DFT results

crystal; symmetry; case; functional; remark; result; experiment
eta2-AlCu; -; neutral vacancy on the Al sublattice (next to 3 Al and 8 Cu), 30-atom cell; DFT-PBEsol; -; "average outward movement of the atoms coordinating the defect site -0.039 Å; largest displacement of a host atom 0.236 Å"; -
face-centered cubic Au; -; (110) surface plane, 11.4 Å film; DFT (LDA); -; mean density of states in a window of roughly ±0.2 eV centred on EF 0.355 states/eV per atom; -
InGa2Al3P2N4; Cm; -; DFT-PBE; doubtful: it includes the strain energy of another functional's geometry; mixing enthalpy with respect to P1 InGa2Al3P6 and P1 InGa2Al3N6 248.7 meV atom⁻¹; -
Bh-ordered CoPt; -; -; DFT-PBE; -; "mean density of states in a window of roughly ±0.2 eV centred on EF 0.961 states/eV per atom; Fermi-surface average of vF 3.757 10⁵ m/s; DOS spin polarization near EF -64.10 %; largest local spin magnetic moment μ_spin 1.886 μB"; CoPt (P4/mmm): ordered moment = 1.7 μB (powder, for Co, neutron diffraction)
WSSe; R3m, #160; 2D form, 3 layers; PBE+D3(BJ); doubtful; electron affinity χ 5.37 eV; -
Mg2Zn2S3Te; Amm2, #38; substitutional Al impurity at the Zn site, 1 in 8; TPSS; doubtful: it includes the strain energy of another functional's geometry; ΔE_sub 0.76 eV; -
titanium tantalum silicide TiTaSi4; F222, #22; substitutional Ga impurity at the Si site (14-fold site), 1 in 24; r²SCAN+rVV10; -; mean density of states in a window of roughly ±0.4 eV centred on EF 0.250 states/eV per atom; -
iron nickel boride FeNiB; Fmmm, #69; -; DFT-PBEsol; -; formation energy per atom -0.32 eV atom⁻¹; -